r²SCAN+rVV10 run on Be4Si2O7(OH)2 [Cmc21] finished: volume = 8.8 Å³/atom; vs lab value: volume = 8.94 Å³/atom (diffraction)
vdW-DF3-opt2 run on NaCl-type sodium iodide (remark: without LO-TO splitting) finished: top optical phonon = 122 cm-1; vs lab value: NaI (Fm-3m): highest zone-centre phonon = 115 cm⁻¹ (film, far-infrared transmission)
DFT (LDA) run on L10 iron platinum finished: volume = 12.9 Å³/atom; vs lab value: volume = 13.70 Å³/atom (diffraction)
BEEF-vdW run on Heusler Pd2TiIn finished: energy of formation = -0.53 eV/atom
optB86b-vdW run on rock-salt LaS [Fm-3m] finished: volume = 25.0 Å³/atom; vs lab value: volume = 25.08 Å³/atom (diffraction)
rev-vdW-DF2 run on Co3Al2Si3O12 [Ia-3d] finished: elastic constant C33 = 295 GPa, elastic constant C44 = 84.7 GPa, elastic constant C66 = 84.7 GPa
vdW-DF-cx run on β-sodium ferrite finished: calculated band gap = 1.56 eV
revPBE run on hafnium tin carbide MAX phase finished: isotropic shear modulus = 82.5 GPa, isotropic Young's modulus = 205 GPa, isotropic Poisson's ratio = 0.241, elastic constant C11 = 233 GPa, elastic constant C12 = 57.4 GPa, elastic constant C13 = 94.8 GPa; vs lab value: Young's modulus = 237 GPa
r²SCAN+rVV10 run on orthorhombic Fe4O5 [No. 63] finished: volume = 9.7 Å³/atom; vs lab value: volume = 9.94 Å³/atom (diffraction)
rVV10 run on aluminum arsenide finished: volume = 23.8 Å³/atom; vs lab value: volume = 22.67 Å³/atom (diffraction)
revPBE run on rocksalt niobium carbide finished: longitudinal speed of sound = 8.56 km/s, transverse speed of sound = 5.12 km/s, Debye temperature = 746 K; vs lab value: Debye temperature = 761 K (calorimetric, per gram-atom of alloy, low-temperature heat capacity)
DFT (LDA) run on spinel zinc chromite finished: lattice constant a = 8.163 Å; vs lab value: a = 8.352 Å (zincochromite, spinel type)